First-principles data

[HSE06@PBE] MoSTe, sheet (remark: doubtful): E_vac − E_CBM = 4.47 eV
[MACE-MPA-0 (machine-learned potential)] rhombohedral GST-124 (space group R3m) (remark: doubtful: it includes the strain energy of another functional's geometry): formation energy from the elements = -0.14 eV/atom; vs measured: GeSb2Te4 (layered tetradymite-like, R-3m): formation enthalpy = -79.14 kJ/mol, or -0.1172 eV/atom (298 K, silver-saturated, extrapolated from 455-505 K, EMF of galvanic cells)
[GGA-PBE] SnGe3Si2N8 (space group Pm), +1% biaxial strain in the (001) plane, other dimensions held: avg. NN distance rNN = 1.824 Å, minimum first-shell distance around N = 1.766 Å, longest N bond length in the first coordination shell = 2.023 Å
[r2SCAN meta-GGA] monoclinic MnFe4Pd11 (space group Cm): average DOS within approximately ±0.4 eV of the Fermi level = 0.616 states/eV per atom, spin polarization near the Fermi level = -46.44 %, largest atomic spin magnetic moment = 4.019 μB
[PBE+D3(BJ)] monoclinic Mo4SSe6Te (space group Pm), +4.5% [010] uniaxial strain: unit cell dimension a = 5.629 Å, lattice parameter b = 3.437 Å, length of lattice vector c = 12.72 Å, theoretical density = 6.862 g/cm^3, avg. NN distance rNN = 2.504 Å, minimum first-shell distance around S = 2.388 Å
[PBE0] wurtzite indium monoarsenide (space group P6_3mc): computed minimum vertical band gap = 0.849 eV; vs measured: InAs (wurtzite, P63mc): band gap = 0.48 eV (nanostructure, 10 K, polarized photocurrent spectroscopy)
[GGA-PBEsol] half-Heusler NbCoSn (remark: doubtful): ε(0) = 35.6
[MACE-MPA-0 (machine-learned potential)] rhombohedral lithium bismuthate (space group R-3c): elastic tensor component C44 = 55.82 GPa, Poisson's ratio (Voigt–Reuss–Hill average) = 0.292, longitudinal wave velocity of the polycrystalline aggregate = 4.955 km/s, polycrystalline shear wave velocity = 2.684 km/s, ΘD (elastic) = 384.3 K
[GGA-PBEsol] indium(II) telluride, two-dimensional (2D) nanosheet: lowest zone-center optical phonon frequency (negative if imaginary) = 30.58 cm-1
[PBE+U] Cu2Fe4V6O17 (space group Cm): net magnetization = 0.76 μ_B/atom
[GGA-PBE] body-centered cubic molybdenum, (001)-plane biaxial strain: +0.75%: average DOS within approximately ±0.2 eV of the Fermi level = 0.628 states/eV per atom, mean carrier speed at the Fermi energy = 7.764 10⁵ m/s, strain energy = 2.854 meV/atom, average in-plane stress (tensile positive) = 3.893 GPa
[GGA-PBEsol] cubic MnGa4 (space group Im-3m): average DOS within approximately ±0.4 eV of the Fermi level = 0.353 states/eV per atom, largest atomic spin magnetic moment = 1.054 μB; vs measured: ordered moment = 0.8 μB (for Mn, at 1.5 K, by neutron powder diffraction, on a polycrystal)
[GGA-PBEsol] L12 Ni3Fe (space group Pm-3m), (001)-plane biaxial strain: +1%: computed bandgap energy = 0.00 eV
[r2SCAN meta-GGA] Sn2Ge3S2Te3 (space group Cm), -0.8% uniaxial strain along [010]: unit cell dimension a = 7.758 Å, lattice parameter b = 4.127 Å, length of lattice vector c = 17.04 Å, theoretical density = 5.518 g/cm^3, avg. NN distance rNN = 2.711 Å, minimum first-shell distance around Sn = 2.717 Å
[GGA-PBE] trigonal ordered Ga0.5Al0.5N (space group P3m1), P3m1 ordering, 33% unlike pairs: mean atomic volume = 11.2 Å³ per atom
[r2SCAN meta-GGA] orthorhombic AgTlTe (space group Pnma): polycrystalline shear wave velocity = 1.164 km/s, ΘD (elastic) = 127.8 K
[SCAN] hexagonal CoNi3 (space group P6_3/mmc) (remark: doubtful: it includes the strain energy of another functional's geometry): formation energy from the elements = 0.02 eV/atom
[WC] CoSn (space group P63/mmc): density of states at the Fermi level = 0.775 states/eV per atom, mean carrier speed at the Fermi energy = 4.434 10⁵ m/s, spin polarization near the Fermi level = -35.33 %, largest atomic spin magnetic moment = 0.815 μB
[HSE06@PBE] ordered Hf0.5Zr0.5Se2, two-dimensional (2D) nanosheet, under an in-plane biaxial strain of +1%: VBM depth below vacuum = 5.99 eV
[DFT-LDA] SnCuO2, sheet (remark: doubtful): average DOS within approximately ±0.2 eV of the Fermi level = 0.279 states/eV per atom
[HSE06@PBE] Sn3HfO8 (space group P2): computed bandgap energy = 4.03 eV
[GGA-PBEsol] monoclinic ordered Mg0.5Zn0.5O (space group Cm) (remark: doubtful): mh* (harmonic average over directions) = 0.838 mₑ
[rev-vdW-DF2] trigonal WVS2Se2 (space group P3m1), at the lattice parameters of WMoS2Se2: net magnetization = 0.13 μ_B/atom
[AM05] tetragonal Al3As2Sb (space group I-4m2): mh* (harmonic average over directions) = 0.207 mₑ, shear modulus (VRH average) = 35.41 GPa, Young's modulus (Voigt–Reuss–Hill average) = 89.55 GPa, elastic tensor component C11 = 118.0 GPa, elastic tensor component C12 = 25.87 GPa
[DFT-LDA] tetragonal Co4BC (space group I422), ferromagnetic configuration: net magnetization = 0.44 μ_B/atom
[DFT-LDA] monoclinic RuPdNi2Si4 (space group Pm): average DOS within approximately ±0.2 eV of the Fermi level = 0.214 states/eV per atom
[GGA-PBE] tetragonal Ti4CoSi (space group P4/mcc): net magnetization = 0.00 μ_B/atom
[GGA-PBE] tetragonal NiCu8Sb3 (space group I-4m2), -1% [001] uniaxial strain: average DOS within approximately ±0.4 eV of the Fermi level = 0.363 states/eV per atom
[r2SCAN+rVV10] trigonal VSnSe4 (space group P-3m1): net magnetization = 0.18 μ_B/atom
[vdW-DF-cx] wurtzite Si0.5Ge0.5, (0001)-plane biaxial strain: +2.4%: lowest zone-center optical phonon frequency (negative if imaginary) = 64.29 cm-1
[optB88-vdW] GaIn3O6 (space group Pm): computed bandgap energy = 0.88 eV
[GGA-PBE] hexagonal CsRbMg2Cl6 (space group P-6m2), (0001)-plane biaxial strain: -1%: lattice strain Δd/d0 of the (0001) planes = 0.155 %